First-principles data

According to DFT (PBEsol), delafossite PdCoO2 [R-3m] (+1% uniaxial strain parallel to [0001]) (remark: doubtful: two programs disagree under PBEsol) has an intraband plasma frequency ωp (E ∥ c) of 0.404 eV and a ρλ product along [001] of 1279 10⁻¹⁶ Ω m². Experiment gives unstrained PdCoO2 (R-3m) a plasma energy of 0.285 eV (single crystal, along c, 295 K, polarized reflectance).
At the DFT (PBEsol) level, Lu2TeS [R-3m] (remark: doubtful) shows an intraband plasma frequency ωp (E ∥ c) of 1.324 eV and a ρλ product along [001] of 108.8 10⁻¹⁶ Ω m².
According to DFT (r2SCAN), SrCaSi4 [P-3m1] (remark: doubtful) has an intraband plasma frequency ωp (E ∥ c) of 2.377 eV.
According to DFT (r2SCAN), W2IrCo [I4/mmm] (fixed W2IrRh cell) has an intraband plasma frequency ωp (E ∥ c) of 5.053 eV, a bulk resistivity × MFP, directional mean of 9.379 10⁻¹⁶ Ω m², a resistivity–mean free path product in the basal plane of 8.306 10⁻¹⁶ Ω m² and a ρλ product along [001] of 12.65 10⁻¹⁶ Ω m².
At the DFT (PBEsol) level, BaMgAu2Zn2 [P-3m1] (fixed BaMgAu2Al2 cell) (remark: doubtful) shows an intraband plasma frequency ωp (E ∥ c) of 2.205 eV and a ρλ product along [001] of 48.19 10⁻¹⁶ Ω m².
At the DFT (PBEsol) level, SrPdCuZn [R3m] (remark: doubtful) shows an intraband plasma frequency ωp (E ∥ c) of 3.513 eV and a ρλ product along [001] of 22.94 10⁻¹⁶ Ω m².
According to DFT (r2SCAN), BaRh2Ga [R-3m] (remark: doubtful) has an intraband plasma frequency ωp (E ∥ c) of 1.703 eV.
According to DFT (PBEsol), BaRhIrSi2 [I-4m2] (remark: doubtful) has an intraband plasma frequency ωp (E ∥ c) of 4.249 eV and a ρλ product along [001] of 19.68 10⁻¹⁶ Ω m².
At the DFT (PBEsol) level, Nb2B [R3m] (remark: doubtful) shows an intraband plasma frequency ωp (E ∥ c) of 1.773 eV and a ρλ product along [001] of 38.51 10⁻¹⁶ Ω m².
At the DFT (PBEsol) level, La3Ge [I4/mmm] (on the lattice of La3Sn) (remark: doubtful) shows an intraband plasma frequency ωp (E ∥ c) of 4.218 eV.
According to r2SCAN+D3(BJ), V2Ga [I4/mmm] (remark: doubtful) has an intraband plasma frequency ωp (E ∥ c) of 2.081 eV and a ρλ product along [001] of 40.83 10⁻¹⁶ Ω m².
According to DFT (PBEsol), CdZr2Au3 [P4/mmm] (remark: doubtful) has an intraband plasma frequency ωp (E ∥ c) of 4.710 eV.
At the DFT (r2SCAN) level, WRu5 [P-62m] (remark: doubtful) shows an intraband plasma frequency ωp (E ∥ c) of 4.956 eV.
According to DFT (PBEsol), Ba2Ga3Si [P-6m2] (remark: doubtful) has an intraband plasma frequency ωp (E ∥ c) of 1.218 eV and a ρλ product along [001] of 132.6 10⁻¹⁶ Ω m².
At the DFT (PBEsol) level, Pd3AgCu2 [P4/mmm] (remark: doubtful) shows an intraband plasma frequency ωp (E ∥ c) of 4.643 eV.
At the DFT (PBEsol) level, CaPtN [P42/mmc] (remark: doubtful: two programs disagree under PBEsol) shows an intraband plasma frequency ωp (E ∥ c) of 1.024 eV and a ρλ product along [001] of 228.5 10⁻¹⁶ Ω m².
According to DFT (PBEsol), LuZnGa3 [I4mm] (remark: doubtful) has an intraband plasma frequency ωp (E ∥ c) of 3.950 eV.
At the DFT (PBEsol) level, Y2Ru3Ni [R-3m] (remark: doubtful: two programs disagree under PBEsol) shows an intraband plasma frequency ωp (E ∥ c) of 1.557 eV and a ρλ product along [001] of 76.78 10⁻¹⁶ Ω m².
At the DFT (r2SCAN) level, LaZrCu2Ga2 [P-6m2] (remark: doubtful: two programs disagree under PBEsol) shows an intraband plasma frequency ωp (E ∥ c) of 2.009 eV.
At the DFT (PBEsol) level, BaCaCd2Ag2 [P-3m1] (remark: doubtful) shows an intraband plasma frequency ωp (E ∥ c) of 2.986 eV.
At the DFT (PBEsol) level, Au5Al [P4/mmm] (remark: doubtful) shows an intraband plasma frequency ωp (E ∥ c) of 6.254 eV.
According to DFT (PBEsol), HfPdNi2Ge2 [P4mm] (+3% biaxial strain in the (001) plane, other dimensions held) (remark: doubtful) has an intraband plasma frequency ωp (E ∥ c) of 2.715 eV.
According to DFT (r2SCAN), strontium monosilicide [R-3m] (fixed SrAl cell) (remark: doubtful) has an intraband plasma frequency ωp (E ∥ c) of 1.380 eV.
At the DFT (PBEsol) level, Cu3Ag [I4/mmm] (remark: doubtful) shows an intraband plasma frequency ωp (E ∥ c) of 9.010 eV.